Calculated properties

PBEsol gives β-cobalt a unit-cell parameter a of 3.469 Å, a calculated density of 9.378 g/cm³, a mean NN distance of 2.453 Å and an avg. distance from Co to its 12 NNs of 2.453 Å. When it is measured, a = 3.54 Å (fcc, 300 K) and the density is 8.8 g/cm³ (fcc, 298 K).

r2SCAN predicts that Hg_{Y} in YAlN2 [R-3m] (1/7 substitution) has a unit-cell parameter a of 3.173 Å, a c of 15.60 Å, a mean dopant-site bond length (CN = 6) of 2.408 Å and a change in average atomic volume of -0.612 %.

r2SCAN gives Zr_{Ti} in tausonite (strontium titanate) (1/7 substitution) a unit-cell parameter a of 3.948 Å, a mean dopant-site bond length (CN = 6) of 2.056 Å and a change in average atomic volume of 2.679 %.

PBEsol predicts that NaInS2 [R-3m] has a unit-cell parameter a of 3.800 Å, a c of 19.89 Å, a calculated density of 4.045 g/cm³, a mean NN distance of 2.694 Å and a shortest interatomic distance of 2.634 Å. As measured, NaInS2 (R-3m) has a = 3.803, c = 19.89 Å (powder, X-ray diffraction).

r2SCAN predicts that InB3P2Sb2 [R3m] has a unit-cell parameter a of 3.695 Å, a c of 36.98 Å, a calculated density of 5.159 g/cm³, a mean NN distance of 2.129 Å and a shortest interatomic distance of 1.948 Å.

PBE predicts that Se_{P} in MnTiP2 [P-3m1] (5.56% Se doping) has a unit-cell parameter a of 3.407 Å, a c of 5.789 Å, a mean dopant-site bond length (CN = 6) of 2.530 Å and a change in average atomic volume of 0.903 %.

PBEsol gives Al_{Si} (site 1 of 4) in GeSi2N4 [Pm] (1/8 substitution) a unit-cell parameter a of 7.811 Å, a cell parameter along the b axis of 2.983 Å, a c of 7.814 Å, a mean dopant-site bond length (CN = 4) of 1.840 Å and a change in average atomic volume of 1.631 %.

PBEsol gives WP (tungsten phosphide) [P-6m2] a unit-cell parameter a of 3.215 Å, a c of 3.193 Å, a calculated density of 12.47 g/cm³, a mean NN distance of 2.449 Å and a shortest interatomic distance of 2.449 Å. In experiments on WP (Pnma), the density is 12.4 g/cm³.

PBE+D3(BJ) gives NbS2Cl2 [C2/m] a unit-cell parameter a of 6.198 Å, a cell parameter along the b axis of 11.07 Å and a c of 6.566 Å. Experimentally, it has a = 6.278, b = 11.091, c = 6.693 Å (crystal structure determination, on the paper's own axes).

r2SCAN gives ScGa2Al3N6 [P1] a unit-cell parameter a of 3.193 Å, a cell parameter along the b axis of 5.115 Å, a c of 8.501 Å, a calculated density of 4.255 g/cm³, a mean NN distance of 1.909 Å and an avg. distance from Sc to its 4 NNs of 2.072 Å.

PBE predicts that GaAl4PAs4 [R3m] has a unit-cell parameter a of 4.021 Å and a c of 49.23 Å.

PBE+D3(BJ) predicts that HfZrTiSe6 [P3m1] has a unit-cell parameter a of 3.650 Å and a c of 17.87 Å.

PBE predicts that NaSbSSe [R3m] has a unit-cell parameter a of 4.067 Å and a c of 20.84 Å.

PBEsol predicts that N substituting for C in Si4GeC3 [P-43m] (1 in 12) has a unit-cell parameter a of 4.646 Å, a mean dopant-site bond length (CN = 4) of 1.978 Å and a change in average atomic volume of -0.547 %.

PBE gives Mn_{Ti} in C54-titanium disilicide (-3% (010) epitaxial strain, dopant fraction 1/12) a unit-cell parameter a of 4.663 Å, a cell parameter along the b axis of 8.302 Å, a c of 8.262 Å, a mean dopant-site bond length (CN = 10) of 2.594 Å and a change in average atomic volume of -0.598 %.

PBEsol gives As_{Sb} in NbGeSb [P4/nmm] (1/8 substitution) a unit-cell parameter a of 3.675 Å, a c of 8.165 Å, a mean dopant-site bond length (CN = 9) of 2.988 Å and a change in average atomic volume of -1.252 %.

PBEsol predicts that Ni2CdO4 [I41/a] has a unit-cell parameter a of 6.056 Å and a c of 8.220 Å.

PBE+D3(BJ) predicts that VAsO5 (vanadyl arsenate) [Pmn2_1] has a unit-cell parameter a of 3.596 Å, a cell parameter along the b axis of 4.673 Å and a c of 10.95 Å.

r2SCAN gives Pb substituting for Sb in La2Sb [I4/mmm] (1 in 10) a unit-cell parameter a of 4.668 Å, a c of 18.29 Å, a mean dopant-site bond length (CN = 9) of 3.432 Å and a change in average atomic volume of 0.539 %.

PBE gives ordered Zr0.6Ti0.4C [C2/m] a unit-cell parameter a of 10.22 Å, a cell parameter along the b axis of 4.588 Å and a c of 7.219 Å.

PBEsol gives La_{K} (19-fold site) in K2Ag8Te3Se3 [Pmm2] (1/4 substitution) a unit-cell parameter a of 4.193 Å, a cell parameter along the b axis of 10.70 Å, a c of 8.496 Å, a mean dopant-site bond length (CN = 19) of 3.825 Å and a change in average atomic volume of -2.601 %.

LDA predicts that Ti2AgIn [P4mm] has a unit-cell parameter a of 3.283 Å, a c of 6.322 Å, a calculated density of 7.760 g/cm³, a mean NN distance of 2.775 Å and a shortest interatomic distance of 2.722 Å.

rev-vdW-DF2 predicts that ordered Hf0.5Zr0.5Se2 [P-3m1] has a unit-cell parameter a of 3.752 Å and a c of 24.61 Å.

PBEsol gives PdSeS [P2_1/c] a unit-cell parameter a of 5.670 Å, a cell parameter along the b axis of 7.682 Å and a c of 5.575 Å.

PBEsol predicts that CuPt-ordered In0.5Ga0.5Sb has a unit-cell parameter a of 4.467 Å, a c of 21.94 Å, a calculated density of 5.624 g/cm³, a mean NN distance of 2.694 Å and a shortest interatomic distance of 2.647 Å.

PBEsol predicts that ordered In0.5Al0.5Sb [P-4m2] (biaxially strained by -2.25% in the (001) plane) has a unit-cell parameter a of 4.372 Å and a c of 6.497 Å.

r2SCAN gives HfZr4TiN6 [Cm] a unit-cell parameter a of 12.14 Å, a cell parameter along the b axis of 3.143 Å and a c of 7.680 Å.

PBE predicts that HfGeO4 (hafnium germanate) [Cmmm] has a unit-cell parameter a of 6.570 Å, a cell parameter along the b axis of 6.713 Å and a c of 3.081 Å.

PBE gives Ge3Si3N8 [P-6] a unit-cell parameter a of 7.891 Å, a c of 3.017 Å, a calculated density of 4.228 g/cm³, a mean NN distance of 1.776 Å and an avg. distance from Si to its 4 NNs of 1.756 Å.

PBEsol predicts that Sc4MgZnS8 [F-43m] has a unit-cell parameter a of 10.48 Å.

PBE predicts that an atomically thin sheet of AsN (arsenic nitride) has a unit-cell parameter a of 2.961 Å, a cell parameter along the b axis of 4.190 Å, a mean NN distance of 1.901 Å, a height difference Δz between the highest and lowest atoms of 2.126 Å and an avg. distance from As to its 3 NNs of 1.919 Å.

PBEsol predicts that Al substituting for Zn in Cu2ZnSnS4 [I-4] (under -1.6% of biaxial strain in the (001) plane, 1 in 4) has a unit-cell parameter a of 5.296 Å, a c of 11.06 Å, a mean dopant-site bond length (CN = 4) of 2.284 Å and a change in average atomic volume of 0.718 %.